DFT results

In experiments on KInSe2 (C2/c), the volume is 31.17 Å³/atom (diffraction). Calculations on KInSe2 (I-42d) with r2SCAN+rVV10 yield a volume per atom of 32 Å3/atom.
With r2SCAN+rVV10, we obtain for HgBO2 (P21/c) a bulk modulus K of 40 GPa.
With r2SCAN+rVV10, we obtain for ilmenite-type TlSbO3 (R-3) a density ρ of 7.21 g/cm3, a decomposition energy (negative if stable) of -82 meV atom⁻¹ and a cohesion energy of 4.17 eV atom⁻¹.
Calculations on HgBe4S5 (I-4) with r2SCAN+rVV10 yield a volume per atom of 16 Å3/atom.